DFT results

crystal  space group  system  functional  result  observed
TaHfSSe<sub>3</sub>  P3m1  neutral Ta antisite on the Hf site (Ta<sub>Hf</sub>), 24-atom cell  mBEEF  electronic density of states near the Fermi level (within about 0.4 eV) 0.420 states/eV per atom  -
Zr5Fe2Pd  I4/mcm  -  HISS  electronic density of states near the Fermi level (within about 0.4 eV) 0.501 states/eV per atom  -
2H-niobium(IV) sulfide  -  S-site Ge (Ge<sub>S</sub>), 1 in 16  DFT-HSE06  electronic density of states near the Fermi level (within about 0.4 eV) 0.406 states/eV per atom  -
Sr-Mg compound SrMg<sub>5</sub>  P4/mmm  neutral Sr-site vacancy (V<sub>Sr</sub>), 54-atom cell  DFT-r2SCAN  electronic density of states near the Fermi level (within about 0.4 eV) 0.483 states/eV per atom  -
Ni<sub>8</sub>Si<sub>7</sub>Ge  R3  -  DFT-r2SCAN  mass per unit volume 6.765 g/cc; average distance from each atom to its closest neighbor 2.345 angstrom; a 6.341 angstrom; c lattice constant 15.62 angstrom; mean separation ⟨d⟩ between silicon and its 7 closest neighbors 2.401 angstrom; mean separation ⟨d⟩ between germanium and its 7 closest neighbors 2.453 angstrom  -
Cs<sub>2</sub>BaCd<sub>2</sub>Se<sub>4</sub> (cesium barium cadmium selenide)  C2/m  Se-site Cl (Cl<sub>Se</sub>) (3-fold site), 1 in 12  MS1  cell spin magnetic moment 0.999 μ_B; maximum site-projected spin moment 0.138 μ_B  -
Ba-Au-Ag-Ga compound BaAu<sub>2</sub>AgGa  I-4m2  (100) face, 8.9 Å film  DFT-r2SCAN  work function 3.43 eV  -
Mg-La-Pt-Al compound MgLaPt<sub>2</sub>Al<sub>2</sub>  P-3m1  (10-10) face, 11.4 Å film  MGGAC  electronic density of states near the Fermi level (within about 0.2 eV) 0.580 states/eV per atom  -
Pt<sub>3</sub>Nb<sub>2</sub>S<sub>6</sub>Se<sub>4</sub>  P3m1  -  r2SCAN+D3(BJ)  a 3.537 angstrom; c lattice constant 28.04 angstrom  -
BaCu<sub>2</sub>P<sub>2</sub> (barium copper phosphide)  I4/mmm  (101) face, 11.3 Å film  DFT-HSE06  calculated E<sub>g</sub> 0.00 eV  -
Ag-Al compound Ag<sub>4</sub>Al<sub>7</sub>  C2/m  (001) face, 19.7 Å film  DFT-PBEsol  work function 4.33 eV  -
TiNbSi (titanium niobium silicide)  P31m  Ti-site Mg (Mg<sub>Ti</sub>), 1 in 9  DFT-PBEsol  electronic density of states near the Fermi level (within about 0.4 eV) 0.580 states/eV per atom  -
Bi<sub>3</sub>InSe<sub>6</sub> (bismuth indium selenide)  Cmc2<sub>1</sub>  -  BEEF-vdW  calculated width of the largest electronic gap close to E<sub>F</sub> 1.013 eV; calculated energy separation between the highest filled and lowest empty states 1.013 eV  Bi1.5In0.5Se3 (alloy, R-3m): band gap = 0.6 eV (film, optical)
LaFe<sub>2</sub>Si (lanthanum iron silicide)  R3m  neutral Fe-site vacancy (V<sub>Fe</sub>) (site 2 of 2), 32-atom cell, from the pure elements  DFT-PBEsol  formation enthalpy 1.90 eV  -
Cd<sub>3</sub>AsCl<sub>2</sub>Br  Pm  neutral Cl-site vacancy (V<sub>Cl</sub>) (2-fold site), 28-atom cell  HISS  calculated energy separation between the highest filled and lowest empty states 1.065 eV; cell spin magnetic moment 1 μ_B; maximum site-projected spin moment 0.144 μ_B  -
Co2ZnSi  P4/mmm  -  DFT-r2SCAN  a 2.705 angstrom; c lattice constant 5.909 angstrom; mass per unit volume 8.117 g/cc; average distance from each atom to its closest neighbor 2.372 angstrom; separation of the closest pair of atoms 2.323 angstrom  -
CsRbTe<sub>3</sub> (cesium rubidium telluride)  Cc  neutral Rb interstitial (Rb<sub>i</sub>), 30-atom cell  DFT-HSE06  calculated width of the largest electronic gap close to E<sub>F</sub> 0.922 eV; calculated energy separation between the highest filled and lowest empty states 0.000 eV  -
Al<sub>4</sub>Ga<sub>3</sub>BN<sub>8</sub>  Cm  -  DFT-r2SCAN  a 9.923 angstrom; unit cell dimension b 6.138 angstrom; c lattice constant 7.271 angstrom  -
KAgInCl6  C2  -  DFT-r2SCAN  separation of the closest pair of atoms 2.451 angstrom  -
Y-Rh-In compound Y<sub>3</sub>Rh<sub>3</sub>In<sub>2</sub>  P6<sub>3</sub>/mcm  -  optB88-vdW  electronic density of states near the Fermi level (within about 0.4 eV) 0.661 states/eV per atom  -
In<sub>8</sub>TeS<sub>2</sub>Se<sub>5</sub>  Pm  nanosheet, 2 layers  HSE06+D3  energy of cleavage 0.19 J/m²  -
Ba3Al2Sn2  Immm  -  DFT-r2SCAN  electronic density of states near the Fermi level (within about 0.2 eV) 0.328 states/eV per atom  -
K2HfTaO6  Fm-3m  Rb substituting for K, 1 in 8  SG4  electronic density of states near the Fermi level (within about 0.4 eV) 0.484 states/eV per atom  -
CuSO4  P-42c  -  LDA+U  electronic density of states near the Fermi level (within about 0.4 eV) 0.110 states/eV per atom; spin polarization near E<sub>F</sub> -30.35 %; maximum site-projected spin moment 0.715 μ_B  CuSO4 (Pnma): ordered moment = 0.83 μB (for Cu, 4.2 K)